monoclinic Cs₁₀LiBiCu₄Nb₄Te₂₀ [C2, monoclinic]
functional: HSE
computed energy gap: 0.76 eV

orthorhombic BiSbSe₃ [Pnma, orthorhombic]
functional: HSE06+D3
computed energy gap: 1.18 eV

RbLaZn2Sb2O [P4/nmm]
functional: r2SCAN+rVV10
computed energy gap: 0.00 eV

SrSnAs2 [C2/c]
functional: HSE
computed energy gap: 1.21 eV

monoclinic Li₄Sc₃Zr₇Ir₈Cu₃Sn₆Sb₄ [Pm, monoclinic]
functional: r²SCAN
computed energy gap: 0.48 eV

orthorhombic Zr₅CSb₃ [Pnma, orthorhombic]
functional: r²SCAN
computed energy gap: 0.00 eV

rhombohedral GaGe₂P [R3m, rhombohedral]
functional: HSE
computed energy gap: 1.16 eV

orthorhombic Cs₂InBr₅ [Pnma, orthorhombic]
functional: HSE
computed energy gap: 3.08 eV

triclinic Mn₂AuInTe₂O₁₂ [P1̄, triclinic]
functional: r2SCAN+U
computed energy gap: 0.97 eV

tetragonal Rb₃Ga₁₀Sb₇ [I4₁md, tetragonal]
functional: HSE
computed energy gap: 0.83 eV

rhombohedral BaCaNI [R3m, rhombohedral]
functional: DD-RSH-CAM with spin-orbit coupling
computed energy gap: 3.18 eV

InS [Cm]
functional: HSE
computed energy gap: 0.92 eV
observed: InS (β, orthorhombic, Pnnm): band gap = 2.07 eV (indirect)

tetragonal Li₂BeO₂ [I4̄2d, tetragonal]
functional: an optimally tuned hybrid
computed energy gap: 9.30 eV

rhombohedral AuTaN₂ [R3̄m, rhombohedral]
functional: HSE
computed energy gap: 0.82 eV

TaNb2Bi [P4/nmm]
functional: r²SCAN
computed energy gap: 0.00 eV

trigonal YOF
functional: r²SCAN
computed energy gap: 5.50 eV
observed: band gap = 7.2 eV (powder)